DFT results

Formula & Symmetry & System & Theory & Remark & Result & measured \\
\hline
BVS4 & I-4 & - & PET-OMat-S (machine-learned potential) & - & volume 21.7 Å³/atom & - \\
PtCoO2 & R-3m & - & DFT (PBEsol) & - & density of states within about 0.2 eV of the Fermi level 0.190 states/eV per atom & - \\
Hf$_2$AuAl$_3$ & R$\bar{3}$m & Zr substitutional on Hf, doped with 25% zirconium & DFT (r2SCAN) & - & density of states within about 0.4 eV of the Fermi level 0.584 states/eV per atom & - \\
B2 nickel monoaluminide (101) surface & Pm$\bar{3}$m & film 12.2 angstroms in thickness & DFT (PBEsol) & - & mean distance to the nearest neighbour 2.446 Å; distance between the film's outermost nuclei 10.29 Å; shortest distance between two atoms 2.386 Å & - \\
Cs2SnI6 & Fm-3m & neutral Cs interstitial, 36-atom cell, from the pure elements & r2SCAN+D3(BJ) & doubtful: it includes the strain energy of another functional's geometry & defect formation energy -2.12 eV & - \\
CuAsN$_2$ & I$\bar{4}$2d & - & DFT (PBE) & - & calculated band gap 0.00 eV & - \\
KAgBr$_2$ (10$\bar{1}$0) surface & P$\bar{3}$m1 & film 14.7 angstroms in thickness & SevenNet-l3i5 (machine-learned potential) & - & surface energy 0.07 J/m2 & - \\
Li$_5$Sn$_2$ (0001) surface & R$\bar{3}$m & film 13.2 angstroms in thickness & DFT (PBEsol) & - & surface energy 0.84 J/m2 & - \\
PtNiGeSi (100) surface & P2$_1$ & film 9.7 angstroms in thickness & DFT (PBEsol) & - & density of states within about 0.2 eV of the Fermi level 0.466 states/eV per atom & - \\
Ge$_3$C & R3m & neutral C-site vacancy, 28 atoms/cell & GFN1-xTB (tight binding) & - & density of states within about 0.4 eV of the Fermi level 0.244 states/eV per atom & - \\
dicobalt silicide & Pnma & neutral Co-site vacancy (site 1 of 2), 24 atoms/cell & DFT (PBE) & - & density of states within about 0.4 eV of the Fermi level 0.984 states/eV per atom; spin polarisation near the Fermi level -8.90 %; net spin moment of the cell 4.028 μB; largest spin moment on one atom 0.442 μB & - \\
HfZrS$_4$ & P$\bar{3}$m1 & neutral S self-interstitial, 36 atoms/cell & PBE+D3(BJ) & - & largest shift of a host atom 1.042 Å & - \\
In$_2$Al$_2$GaAs$_5$ & C2 & - & DFT (PBEsol) & - & mean electron mass 0.05 m_e & - \\
TiMo$_2$TaS$_8$ & Pmm2 & As substitutional on S (next to 1 Mo and 2 Ti), substituted fraction x = 1/32 & PBE+D3(BJ) & - & substitution energy 2.00 eV & - \\
CrMn$_3$O$_8$ & R$\bar{3}$m & 2D sheet, 2-layer & PBE+D3(BJ) & - & net moment 0.92 μB/atom & - \\
Mg$_2$ZnO$_3$ (11$\bar{2}$0) surface & P$\bar{3}$m1 & film 4.5 angstroms in thickness & DFT (r2SCAN) & - & ionization energy 4.43 eV & - \\
Th$_3$Al$_2$ & P4/mbm & neutral Th-site vacancy (6-fold site), 30-atom supercell, Th-rich conditions & DFT (PBEsol) & - & defect formation energy 2.61 eV & - \\
CuAu-ordered AlGaN$_2$ & P$\bar{4}$m2 & - & PBEsol+D3(BJ)-ATM & - & mean electronic relative permittivity 5.179 & Al0.5Ga0.5N (alloy, P63mc): electronic permittivity = 4.4 (film, in the basal plane, infrared ellipsometry) \\
Al2Ga2AsPSb2 & Pm & - & DFT (r2SCAN) & - & shear modulus (Hill average) 39.52 GPa; Young's modulus (Hill average) 98.64 GPa; highest zone-centre vibration of the computed cell 375.0 cm⁻¹; energy of mixing from AlGaPSb and AlGaAsSb in the Pm structure 2.017 meV/atom; Poisson's ratio (Hill average) 0.248; Vickers hardness (empirical estimate) 5.967 GPa & - \\
CsBi & P21/c & - & hybrid DFT (HSE06) & - & calculated widest gap near the Fermi level 0.730 eV; calculated gap between filled and empty levels 0.730 eV & - \\
B4N3P & R-3m & - & PBE+D3(BJ) & - & volume 10.9 Å³/atom & - \\
aluminum orthophosphate (100) surface & I$\bar{4}$ & film 10.1 angstroms in thickness & DFT (PBEsol) & - & ionization energy 8.39 eV & - \\
AlPb2VO6 & Amm2 & neutral Pb-on-Al antisite, 40-atom cell & DFT-LDA & doubtful: the moment doesn't fit the electron count, so bands are partly filled on this k-mesh & net spin moment of the cell 0.702 μB; largest spin moment on one atom 0.167 μB & - \\
Mg$_4$SnSiO$_8$ & F$\bar{4}$3m & neutral Sn on the Mg site, 28 atoms/cell & DFT (PBE) & - & calculated widest gap near the Fermi level 1.394 eV; calculated gap between filled and empty levels 0.561 eV & - \\
MgZnO2 & - & (110) film, about 8 Å thick ({100} on the underlying cubic axes) & DFT (PBEsol) & - & electron affinity 3.32 eV & - \\
AuCuAl$_2$ (100) surface & P2$_1$/m & film 18.6 angstroms in thickness & DFT (PBEsol) & - & work function 4.53 eV & - \\
Sr$_4$Bi$_3$ & I$\bar{4}$3d & neutral Sr-site vacancy, 28-atom supercell, Bi-rich conditions & DFT (PBE) & - & defect formation energy 1.39 eV & - \\
RuIrO$_4$ & Cmmm & neutral Ir-site vacancy, in-plane biaxial strain of -1.5%, (100)-oriented ({110} in the tetragonal setting), supercell size 24 atoms & DFT (PBEsol) & - & mean outward shift of the defect site's first shell of neighbours 0.138 Å; largest shift of a host atom 0.178 Å & - \\
Co2PtNiAl4 & P4/mmm & (110) surface, 4.0 Å film & DFT (PBEsol) & - & mean distance to the nearest neighbour 2.469 Å; distance between the film's outermost nuclei 2.125 Å; shortest distance between two atoms 2.449 Å & - \\
Lu4AlGa3O12 & R3 & - & hybrid DFT (HSE06) & doubtful: it includes the strain energy of another functional's geometry & energy of mixing from LuAlO3 and LuGaO3 in the R32 structure -0.048 meV/atom & - \\
Ti$_2$CuAl & Pmmm & - & SevenNet-l3i5 (machine-learned potential) & - & volume 15.1 Å³/atom & - \\
BiSbTe3 & C2/m & - & MACE-MPA-0 (machine-learned potential) & - & volume 35.7 Å³/atom & - \\